Calculated properties

PBEsol+DMFT gives a (010)-oriented TiAl$_2$ surface [Pmmn, no. 59] (3.7 Å slab) a largest paramagnetic-state d-shell local moment at long times of 0.325 μB, a max. d-shell μ$_{inst}$ of 1.707 μB and a quasiparticle mass enhancement factor m*/m$_b$ of 1.212.
DFT-HSE06 predicts that In3GaS6 [P1] has an enthalpy of formation of -0.7 eV per atom.
optB88-vdW predicts that a P$_{Se}$ center in Ag$_2$Bi$_2$O$_2$SSe [P4mm, no. 99] (1/4 substitution) (remark: doubtful: it includes the strain energy of another functional's geometry) has a substitution energy E$_{sub}$ of 1.7 eV.
DFT-r2SCAN predicts that a V$_{Rb}^{0}$ center in Rb$_2$CdPb [Cmcm, no. 63] (32-atom supercell, elemental reference states) has an E$_f$ of 1.1 eV.
HISS predicts that S substituting for Se (3-fold site) in a sheet of As2Se3 (1 in 27) has a computed largest gap near E$_F$ of 1.392 eV and a computed E$_{gap}$ (HOMO-LUMO) of 1.392 eV.
HISS gives Ga substituting for Si in a sheet of SiS2 (4.17% Ga) an electron affinity (EA) of 7.1 eV.
vdW-DF-cx gives a two-dimensional (2D) nanosheet of HgIrCl$_6$ [C2, no. 5] (1 monolayer) (remark: doubtful: the average over energy may be far from the value at the Fermi level itself, and can even change the other way) a DOS within ~0.2 eV of E$_F$ of 0.839 states/eV per atom.
r2SCAN+rVV10 gives a two-dimensional (2D) nanosheet of In$_2$SiS$_3$ [P$\bar{1}$, no. 2] (N = 3 layers) (remark: doubtful: the k-points may have missed a band edge, or a crossing of bands) a CBM effective mass of 0.81 mₑ.
DFT-r2SCAN predicts that a V$_{Ta}^{0}$ center in TaNb$_2$Ir [P4$_2$/mmc, no. 131] (32-atom supercell, elemental reference states) has an E$_f$ of 3.4 eV.
DFT-r2SCAN predicts that Ta$_4$NbFe [C2/m, no. 12] has a volume per atom of 17 Å³/atom.
DFT (LDA) predicts that a (100)-oriented ordered In$_{0.75}$Al$_{0.25}$Sb surface [C2/m, no. 12] (7.0 Å slab) (remark: doubtful: it includes the strain energy of another functional's geometry) has a surface energy of 0.6 J/m2.
DFT-HSE06 gives Ba2SbH [P4/nmm] a CBM effective mass of 0.25 mₑ.
vdW-DF3-opt1 gives CaPt$_3$PdB [P6/mmm, no. 191] a DOS within ~0.4 eV of E$_F$ of 0.460 states/eV per atom.
DFT-PBEsol predicts that a (110)-oriented Na$_2$LiCoH$_6$ surface [Fm$\bar{3}$m, no. 225] (9.9 Å slab) has an electron affinity (EA) of 2.7 eV.
SevenNet-l3i5 (machine-learned potential) predicts that IrAu$_2$Zn$_6$ [C2/m, no. 12] has a volume per atom of 15 Å³/atom.
optB88-vdW gives a (0001) surface slab of VCo$_3$ (approximately 14 Å thick, with Ni on the outermost Co sites) an electron work function of 5.1 eV.
rev-vdW-DF2 predicts that Bi substituting for Te in PdTe [R3m] (16.7% Bi) has a DOS within ~0.4 eV of E$_F$ of 0.405 states/eV per atom.
r2SCAN+D3(BJ) gives TaMo$_3$Se$_7$Cl [P1, no. 1] (middle one of the dopant pairs) a DOS within ~0.4 eV of E$_F$ of 0.469 states/eV per atom.
DFT-HSE06 predicts that zinc metavanadate [C2, no. 5] has a computed band gap of 4.1 eV. As measured, it has an optical gap of 2.09 eV (from a Tauc plot for an indirect gap, at an unstated temperature, by diffuse reflectance, on a powder).
DFT-PBEsol predicts that Ca$_4$CdAg$_3$ [Im$\bar{3}$m, no. 229] has a DOS within ~0.4 eV of E$_F$ of 0.696 states/eV per atom, an ω$_{max}$(Γ) of the simulation cell of 199.5 cm^-1 and a CaAg–CaCd mixing energy (Pm$\bar{3}$m endmembers as reference) of 14.51 meV per atom.
DFT-r2SCAN predicts that a (110)-oriented SrCaPtAu surface [F$\bar{4}$3m, no. 216] (5.1 Å slab) has a mean NN distance of 2.912 Å, a z$_{max}$ − z$_{min}$ of the slab's atomic positions of 3.278 Å and a shortest nearest-neighbor distance of 2.852 Å.
HSE12s predicts that a (010)-oriented Nb$_2$Te$_3$ surface [P2$_1$/m, no. 11] (7.2 Å slab) has a computed band gap of 0.0 eV.
DFT-r2SCAN predicts that Ru8Si [C2/m] has a volume per atom of 14 Å³/atom.
DFT-HSE06 gives the (11-20) surface of RuNiCu2 [R3m] (6.4 Å film) (remark: doubtful: the cells may be in different spin or electronic states, so their differences needn't come from the stated change) a DOS within ~0.2 eV of E$_F$ of 0.290 states/eV per atom.
DFT-r2SCAN predicts that a Be$_{Ru}$ center in hcp elemental ruthenium [P6$_3$/mmc, no. 194] (1/36 substitution) has a DOS within ~0.4 eV of E$_F$ of 0.806 states/eV per atom.
r2SCAN+SOC gives an O$_{N}$ center (site 3 of 4) in Ti$_2$W$_5$C$_3$N$_4$ [P3m1, no. 156] (O doping level: 8.33%) a DOS within ~0.4 eV of E$_F$ of 0.356 states/eV per atom.
DFT-PBEsol predicts that a neutral Ta vacancy (next to 4 Ta and 12 V) in Ta3V8Au [P3m1] (36-atom cell) has a DOS within ~0.4 eV of E$_F$ of 1.154 states/eV per atom.
DFT-r2SCAN gives a (001)-oriented Fe$_2$GeO$_5$ surface [Cmcm, no. 63] (9.4 Å slab) an electron work function of 6.3 eV.
BLYP gives In substituting for Zn (8-fold site) in Ca4Zn3Sn [R-3m] (1 in 12) a DOS within ~0.4 eV of E$_F$ of 0.570 states/eV per atom.
DFT-PBEsol predicts that a Sc$_{Mg}$ center in MgFeBi$_2$O$_6$ [R3, no. 146] (1/4 substitution) has a substitution energy E$_{sub}$ of -1.5 eV.
DFT (LDA) gives an Al$_{Ag}^{0}$ center (next to 4 Ag and 6 Al) in YAg$_5$Al$_7$ [C2, no. 5] (26-atom supercell, elemental reference states) (remark: doubtful: it includes the strain energy of another functional's geometry) an E$_f$ of 0.4 eV.
DFT-PBEsol predicts that Sn substituting for Si (site 2 of 2) in kyanite (Al2SiO5) [P-1] (1 in 4) has a computed largest gap near E$_F$ of 3.893 eV and a computed E$_{gap}$ (HOMO-LUMO) of 3.893 eV. When undoped Al2SiO5 (kyanite, P-1) is measured, the band gap is 9.4 eV (300 K, normal-incidence specular reflectance).